Computed values

* Hf3TaSe7Te [P3m1]: rev-vdW-DF2 volume 24.7 Å³/atom
* Ta5Mn4Ni [P4/mmm], at 4 GPa: DFT (PBEsol) theoretical band gap 0.00 eV
* Co11Si5 [Pm-3m, #221]: MS-PBEl net magnetic moment 0.69 μB/atom
* SnHfReS6 [P3m1]: r2SCAN+rVV10 formation energy -0.89 eV/atom
* Hf2Nb2CN [P3m1, #156]: OFR2 formation energy -0.94 eV/atom
* NpAlGa [P6_3/mmc, #194]: OFR2 net magnetic moment 1.12 μB/atom
* C9Fe3O9Te2 [P-1, #2], under 0.5 GPa pressure: r2SCAN+rVV10 lattice constant a 6.751 Å, lattice constant b 9.068 Å, lattice constant c 12.74 Å, density 3.102 g/cm³, mean distance to the nearest neighbour 1.344 Å, shortest distance from Fe to its first shell of neighbours 1.732 Å; vs expt.: C9Fe3O9Te2 (P-1): a = 6.947 Å (crystal structure determination, on the paper's own axes)
* Co2CuAl [P4/mmm]: DFT (PBEsol) net magnetic moment 0.31 μB/atom
* W2MoVTe8 [P3m1, #156], -0.75% equibiaxial strain in (0001): PBEsol+DMFT theoretical band gap 0.00 eV
* Ti2CoCu [I4/mmm, #139]: r2SCAN+rVV10 theoretical band gap 0.00 eV
* Sc5Ga3N8 [P2/m, #10]: RPA@r2SCAN formation energy -1.33 eV/atom
* V2Ni5Pd5 [Pmmm]: DFT (PBEsol) reflectance at 589 nm 72.30 %, refractive index at 589 nm 3.099, extinction coefficient at 589 nm 5.286, refractive index at 193 nm 1.042, extinction coefficient at 193 nm 2.005
* Co3NiAl2 [Cm, #8], +1.6% equibiaxial strain in (100): r2SCAN meta-GGA net magnetic moment 0.84 μB/atom
* C10H12O8 [P-1, #2]: HSE06+D3 longest distance from C to its first shell of neighbours 1.502 Å
* NaLi5Se6 [R32, #155]: r2SCAN meta-GGA density 3.638 g/cm³, mean distance to the nearest neighbour 2.685 Å, lattice constant a 7.202 Å, lattice constant c 16.21 Å, mean distance from the Se site to its first shell of neighbours 2.657 Å
* BaAl2Mn2O8 [P-3, #147]: DFT (PBEsol) formation energy -2.27 eV/atom
* Nb4WSe10 [R3m], -1.5% biaxial strain in the (0001) plane: r2SCAN+rVV10 density of states within about 0.4 eV of the Fermi level 0.571 states/eV per atom, energy relative to the unstrained cell 6.532 meV/atom, mean in-plane stress, positive in tension -3.239 GPa
* Zr3GeAs [Cmcm]: vdW-DF2 density of states within about 0.2 eV of the Fermi level 0.686 states/eV per atom
* MgHg2Te3 [P-3m1, #164]: MACE-MPA-0 (machine-learned potential) lowest optical phonon at the zone centre (negative if imaginary) -40.54 cm⁻¹
* Sc2Se3 (scandium(III) selenide) [Pnma, #62]: r2SCAN+rVV10 density 5.147 g/cm³, mean distance to the nearest neighbour 2.748 Å, lattice constant a 10.56 Å, lattice constant b 3.776 Å, lattice constant c 10.57 Å, mean distance from the Sc site to its first shell of neighbours 2.773 Å; vs expt.: Sc2Se3 (Sc2S3 type, orthorhombic, Fddd): density 4.55 g/cm³ (298 K)
* Ag2CdSnTe4 [I-42m, #121]: DFT (PBEsol) lowest optical phonon at the zone centre (negative if imaginary) 27.61 cm⁻¹, reflectance at 589 nm 30.26 %, refractive index at 589 nm 3.215, extinction coefficient at 589 nm 0.822, refractive index at 193 nm 1.206, extinction coefficient at 193 nm 2.010
* Ti6CoPd [Pm-3, #200]: r2SCAN meta-GGA volume 15.3 Å³/atom
* InAl3Sb3As [P3m1], -1% biaxial strain in the (11-20) plane: PET-MAD-S 1.6 (machine-learned potential) energy relative to the unstrained cell 1.894 meV/atom, mean in-plane stress, positive in tension -1.052 GPa
* Mo2Se3Te [P3m1, #156]: HSE06 hybrid DFT theoretical smallest direct gap 1.344 eV; vs expt.: Mo2Se3Te (alloy, P63/mmc): optical gap 1.42 eV (1 layer, photoluminescence peak)
* Ag2TcFCl5 [I4mm, #107]: DFT (PBEsol) volume 22.8 Å³/atom
* TaCo8 [I4/mmm], spins ferromagnetic: optPBE-vdW net magnetic moment 1.06 μB/atom
* CoSi (cobalt monosilicide) [P2_13, #198], in the VSi lattice: DFT (PBEsol) longitudinal speed of sound in a polycrystal 4.122 km/s, transverse speed of sound in a polycrystal 3.057 km/s, elastic Debye temperature 417.3 K; vs expt.: unstrained CoSi (P213): Debye temperature 625 K (single crystal, from elastic constants, from measured low-temperature elastic constants)
* ZrRuSi [P-62m, #189]: DFT-LDA density of states within about 0.2 eV of the Fermi level 0.474 states/eV per atom
* LiBa2O6I [Fm-3m]: HSE06 hybrid DFT theoretical band gap 4.42 eV
* Ag2ScGaS4 [I-42m, #121]: DFT (PBEsol) formation energy -0.79 eV/atom
* Sc2BiSbTe6 [Cm, #8]: r2SCAN+D3(BJ) hole mass (harmonic mean over directions) 0.535 m_e
* HfFe4Al8 [I4/mmm, #139], under 7.5 GPa pressure: r2SCAN meta-GGA theoretical band gap 0.00 eV